Computed values

In experiments on Al2O3 (amorphous), the electron affinity is 3 eV. r2SCAN+D3(BJ) gives the (10-10) surface of Al2O3 (P63/mmc) (5.2 Å film) an electron affinity (EA) of 2.97 eV.

In experiments on Lu2Ru2O7 (Fd-3m), a = 10.103 Å (pyrochlore). r2SCAN predicts that pyrochlore Lu₂Ru₂O₇ has a lattice constant a of 10.05 Å.

Experiment gives TlO4Cl (Pnma) a = 9.304, b = 5.845, c = 7.51 Å (diffraction, on the paper's own axes) and a density of 4.89 g/cm³ (orthorhombic). HSE06 predicts that orthorhombic TlO₄Cl (Pnma) has a lattice constant a of 9.502 Å, a b-axis length of 5.934 Å, a unit-cell parameter c of 7.683 Å, a calculated density of 4.659 g/cm^3, a mean nearest-neighbor separation of 1.707 Å and a closest atom–atom distance of 1.429 Å.

Experiment gives WO3 (monoclinic, P21/c) a formation enthalpy of -842.7 kJ/mol (298 K). PBEsol predicts that β-WO₃ (Pbcn) has a ΔHf of -2.21 eV atom⁻¹.

PBEsol predicts that a neutral vacant Ni site (Va_Ni) (next to 4 Co, 2 Fe, 4 Ni and 2 Pd) in FeCo₂PdNi₄ (P4̄m2) (32-site supercell) has a N(E) within ~0.4 eV of EF of 1.162 states/eV per atom, a spin polarisation in the vicinity of the Fermi level of -57.63 %, a total magnetization of the cell of 35.07 μB and a largest atomic spin magnetic moment of 2.732 μB.

Measurements on bulk BiSbSe2Te (tetradymite solid solution, R-3m) find a band gap of 0.3 eV (77 K, scanning tunneling spectroscopy). HSE06@PBE predicts that a sheet of BiSbSe₂Te (R3m) (thickness of 2 layers) has a calculated minimum vertical band gap of 1.125 eV.

optB86b-vdW gives a Bi-on-Se substitution (Bi_Se) (site 9 of 9) in Ta₄MoSSe₉ (Cm) (1-in-27 replacement) a N(E) within ~0.4 eV of EF of 0.660 states/eV per atom.

PET-OMat-S (machine-learned potential) predicts that Au₄Ag₂Cd₂Sn (C2/m) has a θD from elastic constants of 151.1 K.

HISS gives the (112̄0) surface plane of Y₂CuAl₃ (P3m1) (film thickness 8.9 Å) a calculated energy gap of 0.00 eV.

r2SCAN gives K₄AuCuAsP (Cm) a ΔHf of -0.54 eV atom⁻¹.

r2SCAN predicts that a (001) film of SrMg₆La₅ (approx. thickness: 8 Å, orientation: {110} (parent cubic basis)) (remark: doubtful) has a N(E) within ~0.2 eV of EF of 1.271 states/eV per atom.

r2SCAN+SOC predicts that the (100) surface plane of ZrNb₂C₂ (Immm) (film thickness 9.7 Å) has an E_surf of 3.22 J/m².

r2SCAN predicts that a Ge-on-Sb substitution (Ge_Sb) in Ba₂ScSbO₆ (Fm3̄m) (1-in-4 replacement) has an energy of substitution of 1.97 eV.

r2SCAN+rVV10 gives Ti substituting for W in WMo5Al2 (P-4m2) (1 in 4) an energy of substitution of -0.68 eV.

HISS predicts that a neutral vacant Pd site (Va_Pd) (12-fold site) in Y₂Pd₆B (P4/mmm) (36-site supercell) has a N(E) within ~0.4 eV of EF of 0.260 states/eV per atom.

r2SCAN predicts that the (110) surface plane of Nb₂VW (Fm3̄m) (film thickness 6.7 Å) has an E_surf of 2.64 J/m².

HSE06 predicts that a Pt-on-Mo substitution (Pt_Mo) (10-fold site) in MoAl₄ (Cm) (1-in-6 replacement) has a N(E) within ~0.4 eV of EF of 0.219 states/eV per atom.

HSE06 predicts that the (11-20) surface of SrBeAsH (P3m1) (4.0 Å film) has an E_surf of 0.75 J/m².

LDA predicts that Ir₈Mg₅CdSi₂ (Amm2) (remark: doubtful: it includes the strain energy of another functional's geometry) has a ΔHf of -0.43 eV atom⁻¹.

r2SCAN+D3(BJ)-ATM+SOC gives AlIn₂Ga₃As₂Sb₄ (C222) a N(E) within ~0.4 eV of EF of 0.365 states/eV per atom.

r2SCAN+D3(BJ)-ATM gives the (100) surface plane of AgCu₄Al₂ (I4/mmm) (film thickness 4.5 Å) (remark: doubtful: it includes the strain energy of another functional's geometry) an E_surf of 1.86 J/m².

r2SCAN predicts that a Mo-on-Co substitution (Mo_Co) in fluorite-type CoSi₂ (1-in-8 replacement) has a doped-site bond distance d_avg, averaged over the 8 nearest neighbours of 2.519 Å and a ΔV/V (per-atom volumes) of 2.983 %.

mBEEF gives the (100) surface of Ga4AlP4As (I-4m2) (7.8 Å film) an electron affinity (EA) of 4.15 eV.

r2SCAN gives the (100) surface plane of TiNiGe₂ (P4/nmm) (film thickness 5.5 Å) (remark: doubtful: it includes the strain energy of another functional's geometry) an E_surf of 1.79 J/m².

PBEsol predicts that V₈Sn (I4/mmm) has an average volume per atom of 13.9 Å3/atom.

Experiment gives Ag2SnTe3 (phase not stated) a band gap of 0.08 eV (thermal gap, transport). HSE06 predicts that Ag2SnTe3 (Cc) has a calculated max. energy gap near EF of 0.304 eV and a calculated HOMO-LUMO gap of 0.304 eV.

WC gives TmZnSn₂ (P4/nmm) a N(E) within ~0.2 eV of EF of 4.155 states/eV per atom, a spin polarisation in the vicinity of the Fermi level of -89.29 % and a largest atomic spin magnetic moment of 1.255 μB.

PBEsol predicts that Pt3NiAl4 (P4/mmm) has a ΔHf of -0.87 eV atom⁻¹.

r2SCAN gives Ta4Mo (I4/mmm) an average volume per atom of 17.5 Å3/atom.

r2SCAN predicts that Pb substituting for Al in Ti2AlC MAX phase (P63/mmc) (25% Pb) has a lattice constant a of 3.098 Å, a unit-cell parameter c of 13.75 Å, a doped-site bond distance d_avg, averaged over the 12 nearest neighbours of 3.059 Å and a ΔV/V (per-atom volumes) of 3.118 %.

r2SCAN gives MgCdTe₂ (P4/mmm) a calculated density of 5.947 g/cm^3, a mean nearest-neighbor separation of 3.012 Å, an average distance from Cd to its 6 nearest neighbors of 3.013 Å and an average distance from Mg to its 6 nearest neighbors of 3.013 Å.

HSE06+D3(BJ) predicts that a sheet of Hf₂Ti₂SnS₁₀ (C2/m) (thickness of 2 layers) has a calculated minimum vertical band gap of 1.645 eV and a direction-averaged hole mass mh (harmonic mean) of 0.326 m0.